Compound, Space group, Case, Method, Calculated band gap [eV], measured
SnGeSSe, "R3m, No. 160", +3% biaxial strain in the (0001) plane, r²SCAN, 0.44, -
Hf3MgP4, "Pm-3m, No. 221", -, r²SCAN, 0.00, -
thallium aluminum molybdate (TlAlMo2O8), "P-3m1, No. 164", -, HSE12s, 5.25, -
Sc2AsPO6, "R3m, No. 160", -, DSH, 6.45, -
gallium monosulfide (GaS), "R-3m, No. 166", -, rev-vdW-DF2, 1.37, "GaS (3-layer polytype, R-3m): band gap = 2.55 eV (film, room-temperature photoluminescence)"
Ga3CuAs2Te2, "P-4m2, No. 115", -, HSE, 0.84, -
Ca3S2Te, "P-3m1, No. 164", -, HSE, 2.07, -
Cu3AsTe2Se2, C2, +3% uniaxial strain along [001], DFT-LDA, 0.00, -
silver aluminum disulfide (AgAlS2), "P3m1, No. 156", "+1% biaxial strain in the (10-10) plane, other dimensions held", B1WC, 2.66, "unstrained AgAlS2 (chalcopyrite, I-42d): band gap = 3.13 eV"
wurtz-kesterite CZSiS, -, +2.4% biaxial strain in the (100) plane, HSE, 2.87, "unstrained Cu2ZnSiS4 (orthorhombic, wurtzite-derived, Pmn21): band gap = 3.04 eV"
Fe2TaZr, "P4/mmm, No. 123", on the lattice of ZrTaRu2, PBEsol+DMFT, 0.00, -
Cu3Sr2Ge, "R-3m, No. 166", -, HSE, 0.00, -